Calculated properties

Within PBEsol, hcp Ni [P63/mmc] (+3% biaxial strain in the (0001) plane, other dimensions held) is found to have a net magnetization of 0.65 μ_B/atom. In experiments on unstrained Ni (Fm-3m), the saturation moment per atom is 0.6 μB (bulk value).

Within PBE, LaYAl2O6 [R32] (-1.6% biaxial strain in the (0001) plane) is found to have a computed minimum vertical band gap of 4.579 eV.

K4AgAlSn2 [C2/m] was studied in PBEsol, where its computed minimum vertical band gap equals 0.513 eV.

Within GFN1-xTB (tight binding), wurtzite SiC (at 5 GPa) is found to have an average volume per atom of 11.1 A^3/atom. As measured, SiC (P63mc) at ambient pressure has a volume of 10.34 Å³/atom (diffraction).

Within PBE, wurtzite CdTe is found to have an average volume per atom of 35.9 A^3/atom. Experiment gives CdTe (F-43m) a volume of 34.01 Å³/atom (diffraction).

CdZnTe2 [P6_3mc] was studied in PBE, where its average volume per atom equals 32.9 A^3/atom.

Sn3Mo3C4Ge2 [P3m1] was studied in r2SCAN+rVV10, where its average volume per atom equals 16.5 A^3/atom.

3R-TaS2 was studied in r2SCAN, where its DOS within ~0.2 eV of E_F equals 0.732 states/eV per atom and its avg. Fermi velocity v_F equals 2.763 10⁵ m/s.